NiGaAs (space group F-43m) by MACE-MPA-0 (machine-learned potential) => volume 16 Å³ per atom
SbNS2Cl6 (space group Immm, No. 71), pressure: 0.5 GPa by PBEsol+D3 => volume 24 Å³ per atom [experimental value: SbNS2Cl6 (Immm) at ambient pressure: volume = 26.22 Å³/atom (diffraction)]